First-principles data

Zn3MoO6 in R3, +1% biaxial strain in the (0001) plane by MGGAC → computed Eg (direct) 2.197 eV
tetragonal Rb₂CaCdAs₂ in #115 by HSE06 hybrid DFT → computed Eg (direct) 1.316 eV
orthorhombic YScInN₃ in #44, -1.5% biaxial strain parallel to (001) by SCAN → computed Eg (direct) 1.822 eV
tetragonal ZrO₂ in #137, +1% biaxial strain parallel to (100) by HSE06 hybrid DFT → computed Eg (direct) 5.765 eV; vs measured: ZrO2 (tetragonal, P42/nmc): smallest direct gap 5.87 eV (film, nanostructure, 5 nm layers in Al2O3 nanolaminate, Al2O3 absorption subtracted, optical transmission and reflection)
orthorhombic Y₂OS₂ in #36 by HSE06+D3(BJ) → computed Eg (direct) 3.461 eV, Voigt–Reuss–Hill shear modulus 50.62 GPa, Young's modulus (Voigt–Reuss–Hill average) 130.7 GPa, Hill-averaged Poisson ratio 0.291, polycrystalline longitudinal sound velocity 6.125 km/s, transverse acoustic velocity vT in polycrystalline form 3.327 km/s
tetragonal Mg₂GeSiAs₄ in #82, at the lattice parameters of Mg₂SnSiAs₄ by HSE06 hybrid DFT → computed Eg (direct) 1.597 eV
monoclinic Cs₂Al₂Sb₂S in #12 by LDA (VWN) → computed Eg (direct) 0.907 eV
chalcopyrite AgGaSe₂, +1.6% [110] uniaxial strain by DD-r2SCANH → computed Eg (direct) 1.555 eV; vs measured: unstrained AgGaSe2 (I-42d): band gap 1.83 eV
rhombohedral AlB₄N₅ in #160 by GFN1-xTB (tight binding) → computed Eg (direct) 1.083 eV
hexagonal YTeH in #187, -2.4% [0001] uniaxial strain by MS-PBEl → computed Eg (direct) 1.730 eV
delafossite AgAlO2 in R-3m, +2.4% biaxial strain in the (10-10) plane by HSE06 hybrid DFT → computed Eg (direct) 4.011 eV, strain energy 15.92 meV atom⁻¹, average in-plane normal stress (+ tensile, − compressive) 9.142 GPa
cubic BN by revM11 → computed Eg (direct) 16.04 eV; vs measured: BN (hexagonal layered, P63/mmc): smallest direct gap 6.36 eV (film, 300 K, photocurrent excitation spectroscopy)
La4Se3SCl4 in Pm, +1.2% biaxial strain in the (001) plane by DFT-LDA → computed Eg (direct) 1.203 eV
orthorhombic Ta₂Nb₂AsN₃ in #25 by r2SCAN+D3(BJ)-ATM+SOC → computed Eg (direct) 0.397 eV
monoclinic Rb₂AuAgSe₂ in #12 by r2SCAN meta-GGA → computed Eg (direct) 2.018 eV
Mg2ZnC3N6 in C2/m, at 16 GPa by GGA-PBEsol → computed Eg (direct) 3.506 eV
orthorhombic CsYLuF₇ in #38 by DFT-LDA → computed Eg (direct) 6.160 eV
monoclinic KHBrI in #6 by MVS → computed Eg (direct) 5.256 eV
rhombohedral Al₅P₄Sb in #160, +1% biaxial strain parallel to (0001) by AM05 (remark: doubtful: the gap is so narrow that the bands may be crossed or inverted) → computed Eg (direct) 0.755 eV
trigonal Mg₂Ga₂S₃Te₂ in #164 by HSE06+D3 → computed Eg (direct) 2.917 eV
9R perovskite BaSiO₃, -1.2% biaxial strain parallel to (112̄0) by HSE12+SOC → computed Eg (direct) 6.318 eV
monoclinic In₃Ga₂P₄Sb in #8, +0.75% shear deformation between [100] and [010] by HSE06 hybrid DFT → computed Eg (direct) 1.177 eV, strain energy 0.134 meV atom⁻¹, shear stress 0.228 GPa
triclinic InPS₃Se in #1, -1.5% [001] uniaxial strain by GGA-PBEsol → computed Eg (direct) 2.077 eV
tetragonal K₂TlTaSe₄ in #121, -1.2% biaxial strain parallel to (001) by GGA-PBEsol → computed Eg (direct) 2.005 eV
tetragonal CdAs₂ in #98, +1.6% [001] uniaxial strain by HSE06 hybrid DFT → computed Eg (direct) 1.416 eV, strain energy 1.409 meV atom⁻¹, uniaxial stress (tension positive) 1.088 GPa
orthorhombic GaBNP in #26 by HSEsol → computed Eg (direct) 1.433 eV
TiO₂-B, +0.5% [001] uniaxial strain by MVS → computed Eg (direct) 3.510 eV; vs measured: unstrained TiO2 (anatase, I41/amd): smallest direct gap 3.98 eV (experiment quoted from earlier work)
triclinic AgCuCdSnSeS₃ in #1, -1.5% biaxial strain parallel to (010) by r2SCAN+D3(BJ)-ATM → computed Eg (direct) 0.355 eV
triclinic Cu₂CdGeSe₂S₂ in #1 by M06 → computed Eg (direct) 1.957 eV
Zr3S2Se4 in R3, -2% uniaxial strain along [0001] by r2SCAN+rVV10 → computed Eg (direct) 1.360 eV
B3 BeSe, +3% shear deformation between [001] and [110] by DD-RSH-CAM → computed Eg (direct) 5.604 eV; vs measured: unstrained BeSe (zincblende, F-43m): smallest direct gap 5.5 eV (direct gap at zone centre)
FrLiHgS2 in I-4m2 by TASK → computed Eg (direct) 2.196 eV